First-principles data

compound	space group	system	measured	functional	remark	result
BaSrTi2O6	Fm-3m, no. 225	-	-	B3LYP	-	V/N 12.6 Å3/atom
double perovskite Ca3WO6	-	-	volume 12.91 Å³/atom (diffraction)	r2SCAN+D4	-	V/N 12.7 Å3/atom
1T-TiS2	-	-	a = 3.412, c = 5.695 Å	GGA-PBE	-	cell length a 3.417 Å; lattice constant c 6.589 Å
SiB6	Pm-3m	-	SiB6 (Pnnm): band gap 0.5 eV (approximate)	HSE06+D3	D3 may have made this false	calculated band gap 0.52 eV
barite-type BaCrO4	-	-	band gap 2.6 eV	r²SCAN	-	calculated smallest valence-to-conduction band separation at the same k-point 3.26 eV
Ir2S3	Pbcn	-	formation enthalpy -234 kJ/mol	r2SCAN+D3	-	formation energy -0.53 eV atom⁻¹
MnIrSn	F-43m	-	-	r2SCAN0	in its own antiferromagnetic order	total magnetic moment per atom 0.00 μ_B/atom
Li2In2GeSe6	Cc, no. 9	at the r2SCAN+rVV10 geometry	band gap 2.3 eV	G0W0 from HSE06	-	calculated smallest valence-to-conduction band separation at the same k-point 2.90 eV
EuF2	Fm-3m	-	a = 5.836 Å (fluorite)	vdW-DF2	-	cell length a 5.949 Å
Ni2NbAl	Fm-3m	-	-	B3LYP	-	formation energy -0.50 eV atom⁻¹
Zr5Ge3	P6_3/mcm, no. 193	-	a = 7.99 Å	r2SCAN+D4	-	cell length a 8.068 Å; lattice constant c 5.606 Å
2H-SnS2	-	-	smallest direct gap 2.88 eV (CdI2 type (C6), direct transition, optical absorption)	HSE06, corrected for spin-orbit coupling	-	calculated smallest valence-to-conduction band separation at the same k-point 2.78 eV